Simulation summary

RPBE predicts that the (0001) surface of Ta3MoS6 (space group P63/mcm) (slab: large) has an adsorption energy of atomic hydrogen at the GGA-RPBE level of -0.44 eV.

HSE06 hybrid DFT predicts that SrEr2Te4 (strontium erbium telluride) (space group R-3m, #166) (carriers: electrons) (remark: without spin-orbit coupling) has an effective mass m* of electrons along the axis of smallest mass from the HSE06 hybrid functional of 0.38 mₑ, a maximum eigenvalue of the electron effective mass tensor at the HSE06 level of 0.64 mₑ, an assured m*_DOS,e (HSE06) of 1.23 mₑ, a HSE06 Fermi surface complexity factor for electrons of 4.7, an assured n-type complexity factor calculated with the HSE06 hybrid functional of 4.7 and a HSE06 minimum direct CB1–CB2 splitting near the CBM of 0.62 eV.

HSE06 hybrid DFT predicts that CsLiTe (space group P4/nmm) has a calculated E_gap of 3.03 eV.

r2SCAN meta-GGA gives Fe16Co32Si15 (space group Im-3m) a shear elastic modulus of 121 GPa and an elastic modulus of 309 GPa.

r2SCAN+rVV10 gives Sr2LaIn5As6 (strontium lanthanum indium arsenide) (space group P3m1, #156) a mean atomic volume of 28.4 Å³/atom.

r2SCAN, from the optical spectrum predicts that bismuth monotelluride (space group R-3m, #166) (wavelength: 633, thickness: 10) has a free-carrier plasma energy of 1.04 eV.

derived from HSE06, and from the study of self-trapping (r2SCAN, with the carrier's self-interaction removed), with any spin-orbit correction gives rutile tin(IV) oxide a calculated band gap (including any spin-orbit correction) minus the self-trapped hole level depth of 1.82 eV.

r2SCAN meta-GGA gives TlCa3InTe4 (thallium calcium indium telluride) (space group P-3m1, #164) a shear elastic modulus of 20 GPa and an elastic modulus of 48 GPa.

r2SCAN meta-GGA gives Ir4SiTe7 (space group R3) a net magnetic moment μ of 0.00 Bohr magnetons per atom.

r2SCAN meta-GGA gives ScZr2Ni2 (space group C2/m) a formation energy per atom of -0.35 eV/atom.

r2SCAN+rVV10 gives BaY2ZnO5 (space group Pnma) a net magnetic moment μ of 0.00 Bohr magnetons per atom.

DFT (PBEsol) gives calcium indium oxide (space group Fd-3m, #227) a bulk modulus B of 131 GPa.

r2SCAN meta-GGA gives the (0001) surface of Co3Ir (space group P63/mmc) a vacuum work function of 5.06 eV.

r2SCAN meta-GGA gives the Zn7Ge(SH)12F4 (100) surface (space group C2, #5) a γ_surf of 0.21 J m-2.

r2SCAN meta-GGA predicts that the (001) surface of Pb2MgZn7Sn2O8 (space group P1) (remark: on the ZnO side of (001), O next to Zn, H to O) has a dissociation barrier of adsorbed H2O (r2SCAN) of 0.26 eV, a final-state energy for H2O dissociation onto adjacent sites (r2SCAN) of -1.15 eV and a transition-state (TS) energy for H2O splitting at the r2SCAN level of -0.87 eV.

r2SCAN meta-GGA predicts that BaBeHF3 (space group Pnma, #62) has a D_calc of 4.17 g/cm^3, an energy relative to competing phases of 25 meV atom⁻¹ and a cohesive energy per atom of 4.85 eV/atom.

r2SCAN meta-GGA predicts that D019 Fe3Ga (space group P6_3/mmc, #194) has a max. atomic moment of 2.61 μ_B, a volume magnetization μ_0M of 1.76 T, an absolute DOS spin polarization at E_F of 22 % and an energy of the lowest non-ferromagnetic order relative to the ferromagnetic state of 61 meV per magnetic atom. Measurements on Fe3Ga (Fm-3m) find an ordered moment of 2.5 μB (for Fe).

r2SCAN+rVV10 predicts that MoTe3O12 (space group P2_1, #4) has a net magnetic moment μ of 0.00 Bohr magnetons per atom.

PET-MAD, on structures that it relaxed and DFT didn't predicts that the intermetallic Ti5Re3Ru (110) surface (space group I4mm, #107) (remark: on (110), with the saddle 0.06 eV below the gas) has an E_a(CH4(g) dissociative adsorption, MLIP//MLIP) of 0.00 eV.

r2SCAN meta-GGA predicts that the (130) surface of Ti2VN3 (space group Immm) has a γ_surf of 1.48 J m-2.

r2SCAN+rVV10 predicts that Sr7Mg5Cd12As16 (strontium magnesium cadmium arsenide) (space group P-3m1, #164) has a net magnetic moment μ of 0.00 Bohr magnetons per atom.

r2SCAN meta-GGA gives intermetallic Ti5TaPd8 (space group P4mm, #99) (without spin polarization) a formation energy per atom of -0.54 eV/atom.

r2SCAN+rVV10 gives Mg3NF3 (space group Pm-3m, #221) a hole self-trapping energy of 1.03 eV and a depth of the in-gap state of the self-trapped hole of 2.55 eV.

HSE06 hybrid DFT gives LiReN2 (lithium rhenium nitride) (space group P6_3/mmc, #194) a calculated smallest direct gap of 2.93 eV and a calculated band gap including spin-orbit coupling of 0.79 eV.

r2SCAN meta-GGA predicts that YbGeF6 (space group R-3, #148) has a D_calc of 5.05 g/cm^3, an energy relative to competing phases of 99 meV atom⁻¹ and a cohesive energy per atom of 4.61 eV/atom.

r2SCAN meta-GGA gives Sm4Be2Al2O11 (samarium beryllium aluminum oxide) (space group C2, #5) a D_calc of 6.95 g/cm^3 and an energy relative to competing phases of 58 meV atom⁻¹.

r2SCAN+rVV10 gives RbLa7Sb4Te4 (space group R-3m, #166) a mean atomic volume of 35.9 Å³/atom.

the study of doping limits (r2SCAN+rVV10, against HSE06's band edges) gives NaMg2Al2SbTe4 (space group C2, #5) a VBM-referenced Fermi energy at the hole-doping limit of 1.21 eV, an n-type Fermi-level pinning position below the conduction band edge of 0.83 eV and a minimum of the electron and hole doping limits of 0.83 eV.

DFT (PBEsol) predicts that PaVO5 (protactinium vanadium oxide) (space group Pbcm, #57) has a net magnetic moment μ of 0.00 Bohr magnetons per atom.

r2SCAN meta-GGA gives the InAs3O9 (111) surface (space group Cc, #9) (remark: may be polar) a γ_surf of 0.77 J m-2.

r2SCANh predicts that Cs3AgCu2Te2S (space group Cmcm) has a formation energy per atom of -0.83 eV/atom.

r2SCAN meta-GGA gives intermetallic Fe2Ni3Al (space group P4/mmm, #123) a net magnetic moment μ of 0.00 Bohr magnetons per atom.